DFT results

Formula  Space group  System  Theory  Remark  Result  measured
ScSi₂ (scandium silicide)  Cmcm, No. 63  -  OFR2  -  density of states within about 0.2 eV of the Fermi level 0.380 states/eV per atom  -
Ti₂MnRh₂CoAl₂  P4̄m2, No. 115  -  PBEsol+SOC  -  density of states within about 0.2 eV of the Fermi level 0.334 states/eV per atom  -
TlAlPAs  Pmm2, No. 25  constrained to the InAlPAs lattice  GW (G₀W₀@HSE06)  -  computed band gap 1.0 eV  -
CrSeBr  C2/m, No. 12  up-up-down spin configuration  rVV10  -  net magnetic moment 0.3 μB per atom  -
KNaSr₂Cl₆ (potassium sodium strontium chloride)  R3, No. 146  uniaxially strained by +1.5% along [112̄0]  PBEsol  -  energy relative to the unstrained cell 0.361 meV/atom; uniaxial stress, positive in tension 0.298 GPa  -
LiCa5Hg5Sn  Imm2  -  MACE-MPA-0 (machine-learned potential)  -  volume 27 Å³ per atom  -
Sr₂PbO₄ (strontium lead oxide)  P2₁/c, No. 14  -  MACE-MPA-0 (machine-learned potential)  -  volume 18 Å³ per atom  Sr2PbO4 (Pbam): volume = 15.47 Å³/atom (diffraction)
LaPtPb₂Si (lanthanum platinum lead silicide)  I4mm, No. 107  under uniaxial strain of +2.4% in the [110] direction, other dimensions fixed  PBEsol  -  density of states within about 0.2 eV of the Fermi level 0.321 states/eV per atom; energy relative to the unstrained cell 4.783 meV/atom; uniaxial stress, positive in tension 2.493 GPa  -
MgMnSe₂ (magnesium manganese selenide)  P4̄m2, No. 115  (001) in-plane biaxial strain of -1%  evGW@r2SCAN  -  computed band gap 3.1 eV  -
Zr₂PdSi₂ (zirconium palladium silicide)  Immm, No. 71  uniaxially strained by +2% along [010]  r2SCAN  -  volume 17 Å³ per atom  -
Cs₂Sr₂PAs  P4mm, No. 99  -  HSE06  -  formation energy -0.8 eV per atom  -
MnNb₂O₆ (manganese niobium oxide)  P4₂/mnm, No. 136  -  r2SCAN  doubtful  hole mass (harmonic mean over directions) 1.482 m_e  -
C₄H₁₀Se  P2₁, No. 4  -  r2SCAN+D3(BJ)  -  lowest optical phonon at the zone centre (negative if imaginary) 32.75 cm⁻¹  -
NbPt₆Ga intermetallic  P4/mmm, No. 123  -  PBEsol  -  density of states within about 0.2 eV of the Fermi level 0.334 states/eV per atom; shear modulus (Hill average) 95.91 GPa; Young's modulus (Hill average) 256.2 GPa; elastic constant C11 360.9 GPa; elastic constant C12 214.3 GPa; elastic constant C13 208.9 GPa  -
La₂YO₂ (lanthanum yttrium oxide)  I4/mmm, No. 139  -  PBEsol  -  density of states within about 0.2 eV of the Fermi level 1.459 states/eV per atom  -
MnTe  P63/mmc  -  CHGNet 0.3.0 (machine-learned potential)  not the ground state  volume 23 Å³ per atom  MnTe (Fm-3m): volume = 26.73 Å³/atom (diffraction)
Rb₄NaLiB₂P₄  Cm, No. 8  -  DD-RSH-CAM  -  computed band gap 3.1 eV  -
Cd₂CoPtN (cadmium cobalt platinum nitride)  P4/mmm, No. 123  -  PET-OMat-S (machine-learned potential)  -  lowest optical phonon at the zone centre (negative if imaginary) -37.04 cm⁻¹  -
WRuCu intermetallic  I4mm, No. 107  -  vdW-DF-cx  -  volume 14 Å³ per atom  -
Sr₄CrFeO₆ (strontium chromium iron oxide)  C2/m, No. 12  -  LDA  -  largest spin moment on one atom 3.298 μB  -
Ag₂CoI₄ (silver cobalt iodide)  P4̄2m, No. 111  up-up-down spin configuration  HSE06  -  largest spin moment on one atom 2.617 μB; energy relative to the parallel start -1.255 meV per Co atom  -
Ir₂Cu₃Al₃ intermetallic  P3m1, No. 156  -  PBEsol  -  density of states within about 0.2 eV of the Fermi level 0.341 states/eV per atom  -
Mo2TiSi2C5  P3m1  -  PET-OMat-S (machine-learned potential)  -  shear modulus (Hill average) 54.43 GPa; Young's modulus (Hill average) 148.9 GPa; elastic constant C11 282.1 GPa; elastic constant C12 123.4 GPa; elastic constant C13 129.7 GPa; elastic constant C33 369.7 GPa  -
LuMoO₄ (lutetium molybdenum oxide)  C2/c, No. 15  -  r2SCAN  -  density of states within about 0.4 eV of the Fermi level 0.177 states/eV per atom; spin polarisation near the Fermi level 97.86 %; largest spin moment on one atom 0.817 μB  -
Pb₂CrWO₆ (lead chromium tungsten oxide)  Fm3̄m, No. 225  uniaxially strained by +1.6% along [110]  HSE06  -  computed band gap 0.0 eV  -
IrMn intermetallic  P4/mmm, No. 123  -  RPA@PBEsol  doubtful: it includes the strain energy of another functional's geometry  formation energy -0.2 eV per atom  -
Ta₃TiMn₈In₄ intermetallic  Pm3̄m, No. 221  -  PET-OMat-S (machine-learned potential)  -  formation energy 0.0 eV per atom  -
NbW2Se6  Cm  -  r2SCAN+rVV10  -  volume 21 Å³ per atom  -
Ca₂AlO₄ (calcium aluminum oxide)  I4/mmm, No. 139  -  SevenNet-l3i5 (machine-learned potential)  -  shear modulus (Hill average) 50.77 GPa; Young's modulus (Hill average) 135.2 GPa; elastic constant C11 207.0 GPa; elastic constant C12 72.36 GPa; elastic constant C13 106.7 GPa; elastic constant C33 231.9 GPa  -
Ta₄Pd intermetallic  I4/m, No. 87  -  TM  -  density of states within about 0.2 eV of the Fermi level 0.870 states/eV per atom  -
Sn₄Si₇C  P3m1, No. 156  -  HSE06  -  computed band gap 0.0 eV  -
Ti₃Pd₅ intermetallic  P4/mmm, No. 123  external pressure of 20 GPa  HSE06  -  density of states within about 0.2 eV of the Fermi level 0.436 states/eV per atom  -